Calculated properties

r2SCAN+D3(BJ) gives the monoclinic Ga2Al2GeO8(0 0 1) surface (C2/m) (7.6 Å slab) (remark: doubtful: it includes the strain energy of another functional's geometry) a surface energy of 1.65 J/m2.
DFT (LDA) gives trigonal TiSiC2 (P3m1) (remark: doubtful: it includes the strain energy of another functional's geometry) a formation enthalpy of -0.10 eV atom⁻¹.
PET-OMat-S+D3(BJ) (machine-learned potential) gives a neutral Sb vacancy in rhombohedral Sb2Te3 (R-3m) (under +2% of biaxial strain in the (0001) plane, 35-atom cell, Te-rich) an energy of formation of 0.77 eV.
DFT-PBEsol gives the point defect Cd_Ga in monoclinic NaGaSi2O6 (C2/c) (site fraction 1/4) a total magnetic moment per cell of 1 Bohr magnetons and a maximum site-projected spin moment of 0.140 Bohr magnetons.
HSE06@PBE predicts that a sheet of herzenbergite (SnS) (layer count 3) has a calculated smallest direct gap of 1.852 eV. In the lab, bulk SnS (orthorhombic puckered-layer (Pmcn), Pnma) shows a smallest direct gap of 1.28 eV (300 K, polarized reflection/transmission).
DFT-PBE gives orthorhombic B5N2P3 (Imm2) a cell length a of 2.972 Å, a b lattice parameter of 14.80 Å, a cell parameter along the c axis of 4.218 Å, a D_calc of 3.134 g/cm3, a mean distance to the closest neighbouring atom of 1.720 Å and a minimum interatomic distance of 1.590 Å.
DFT-PBE predicts that the orthorhombic HfTiN(1 0 0) surface (Pmn2_1) (7.8 Å slab) has an electron work function of 3.20 eV.
DFT-r2SCAN gives the point defect V_Ga⁰ (site 1 of 4) in triclinic InGa2As3 (P1) (24-atom host supercell) an average outward breathing displacement of the defect's nearest neighbours of -0.183 Å and a largest host-atom relaxation distance of 0.294 Å.
DFT-PBEsol predicts that the point defect C_Si⁰ (site 1 of 4) in trigonal MoSi2C3 (P3m1) (48-atom host supercell) has a DOS near E_F (about ±0.4 eV) of 0.310 states/eV per atom.
r2SCAN+rVV10 gives the trigonal AlBN2(11-20) surface (P3m1) (8.6 Å slab) an ionization potential of 5.34 eV.
HSE06@PBE gives a neutral Al-on-Ga antisite in AlIn2GaO6 (P-6m2) (40-atom cell) a calculated largest gap near E_F of 3.281 eV and a calculated energy gap between occupied and unoccupied states of 3.281 eV.
PW91 predicts that the ZB GaAs(1 1 0) surface (10.1 Å slab) has an ionization potential of 4.86 eV. As measured, it has an ionisation energy of 5.4 eV (single crystal, (110) face, cleaved surface, photoelectric yield spectra).
PBE0 predicts that the point defect Bi_Sn in hexagonal SnMoS4 (P-6m2) (biaxial ε_∥ = -2% on (0001), doping level 1/4) has a calculated largest gap near E_F of 0.470 eV and a calculated energy gap between occupied and unoccupied states of 0.000 eV.
WC gives cubic ordered AgI0.75Br0.25 (Pm-3m) (remark: doubtful: the gap is so narrow that the bands may be crossed or inverted) a calculated band gap E_g of 0.03 eV.
DFT-PBE predicts that Fe substituting for Mn in MnB2 (P6/mmm) (1 in 8) (remark: doubtful: it includes the strain energy of another functional's geometry) has a substitutional energy of 0.89 eV.
HSE06@PBE gives a (0001)-oriented surface of lonsdaleite (C) (P6_3/mmc) (14.6 Å slab, dangling bonds saturated with H) an electron affinity χ of 0.71 eV.